Formula, Symmetry, Case, Functional, Average volume per atom [A^3/atom], observed
rock-salt GaTe, Fm-3m, -, LDA, 24, GaTe (C2/m): volume 29.94 Å³/atom (diffraction)
MgCdHg2Se4, I-42m, -0.8% uniaxial strain along [100], PET-OMAD-S+D3(BJ) (machine-learned potential), 27, -
Al2Pd, Fm-3m, -, TM, 17, -
Ag2LiSi, Fm-3m, -, r²SCAN, 15, -
CdRb2F6, Fm-3m, -, PBEsol, 18, -
Ge3SeTe2, P3m1, -, LDA, 24, -
TiAg2BaF8, P2/m, (100) in-plane biaxial strain of +0.75%, r2SCAN+rVV10, 15, -
ordered W0.5Mo0.5S2, Amm2, -, r2SCAN+D3(BJ), 18, -
NiLiHf, I4mm, -, PET-OMat-S (machine-learned potential), 15, -
C2INO, P-1, -, PET-OMat-S+D3(BJ) (machine-learned potential), 21, -
ordered Mg0.25Hg0.75Se0.5Te0.5, P3m1, at 8 GPa, r2SCANh+SOC, 28, -
ordered In0.5Al0.5N, R3m, (10-10) in-plane biaxial strain of +0.8%, PBEsol, 13, -